Formula & Symmetry & Case & Theory & Remark & Atomic volume [Å^3/atom] & experiment \\
\hline
trigonal Ta$_2$Nb$_2$CN & P3m1, no. 156 & - & PBEsol & - & 13.5 & - \\
orthorhombic ZrWB$_4$ & Immm, no. 71 & - & PBEsol & - & 9.3 & - \\
monoclinic Pd$_2$AuCu$_2$ & C2/m, no. 12 & - & HSE06 & - & 14.4 & - \\
monoclinic LaFe$_2$Si & C2/m, no. 12 & - & PBEsol & doubtful: it relaxed to a cell whose proportions differ from the given one's by over 8% & 17.8 & - \\
CaSr3S4 & P4/mmm & -1.5% biaxial strain in the (100) plane & r2SCAN+D3(BJ)-ATM & - & 25.6 & - \\
stannite-type Zn$_2$CuInS$_4$ & - & - & PET-OMat-S (machine-learned potential) & - & 20.9 & - \\
Zr3TiBi2Sb2 & P3m1 & - & LDA & - & 23.7 & - \\
WRh3 & I4/mmm & at 5 GPa & MACE-MPA-0 (machine-learned potential) & - & 14.4 & WRh3 (P63/mmc) at ambient pressure: volume 14.00 Å³/atom (diffraction) \\
hexagonal ScZr$_2$Ga$_6$ & P6/mmm, no. 191 & - & r²SCAN & - & 17.8 & - \\
trigonal MgZn$_7$S$_2$O$_6$ & P3m1, no. 156 & - & PBEsol & - & 13.4 & - \\
orthorhombic Pb$_3$HgSeTe$_3$ & Amm2, no. 38 & - & r²SCAN & - & 33.7 & - \\
tetragonal Hf$_4$CN$_3$ & P4/mmm, no. 123 & - & LAK & - & 12.0 & - \\
monoclinic LaY$_3$O$_6$ & Cm, no. 8 & - & PET-OMat-S (machine-learned potential) & - & 14.6 & - \\
tetragonal Al$_2$BP$_2$As & I$\bar{4}$m2, no. 119 & (001) biaxial strain, ε = -2.4% & r²SCAN & - & 17.5 & - \\
cubic Fe$_7$Pd & Im$\bar{3}$m, no. 229 & - & HSE06 & - & 12.7 & - \\
cubic rubidium calcium bromide & Pm$\bar{3}$m, no. 221 & - & PBEsol & - & 35.4 & - \\
Zr2Mo2C3 & R-3m & - & PBEsol & - & 12.4 & - \\
Sr2LaNbO6 & I4/m & - & MS-B86bl & - & 15.5 & - \\
hexagonal YAgGa & P6$_3$/mmc, no. 194 & - & r²SCAN & - & 21.1 & - \\
monoclinic K$_2$GeBr$_4$ & C2/m, no. 12 & - & LDA & - & 28.8 & - \\
trigonal ZrSSe & P3m1, no. 156 & (0001) biaxial strain, ε = +2% & rev-vdW-DF2 & - & 24.6 & - \\
pyrochlore Lu2V2O7 & Fd-3m & +1.2% uniaxial strain along [110] & r²SCAN & - & 11.1 & - \\
InOF & P21/c & - & r2SCAN+D4 & doubtful & 12.5 & InOF (Fddd): volume 12.48 Å³/atom (diffraction) \\
In5P4Sb & Imm2 & -1.2% biaxial strain in the (100) plane & MACE-MPA-0 (machine-learned potential) & - & 27.9 & - \\
Au2S & Pn-3m & at 4 GPa & PBEsol & - & 22.9 & Au2S (Pn-3m) at ambient pressure: volume 21.09 Å³/atom (diffraction) \\
trigonal Ti$_3$Se$_4$Te$_2$ & P3m1, no. 156 & - & optPBE-vdW & - & 24.8 & - \\
rhombohedral Sb$_4$Se$_3$ & R$\bar{3}$m, no. 166 & - & PET-OMat-S+D3(BJ) (machine-learned potential) & - & 27.4 & - \\
zinc-blende beryllia & - & (001) biaxial strain, ε = +3% & WC & - & 7.2 & unstrained BeO (P63mc): volume 6.90 Å³/atom (diffraction) \\
TaNb2N3 & P31m & - & PBEsol & - & 12.8 & - \\
PdPt2Pb2 & R-3m & - & r²SCAN & - & 21.2 & - \\
monoclinic Al$_4$Se$_3$Po$_2$ & C2/m, no. 12 & - & HSE06 & - & 23.4 & - \\
ZrSiC2 & P3m1 & -2.4% biaxial strain in the (0001) plane & PBEsol & - & 12.8 & - \\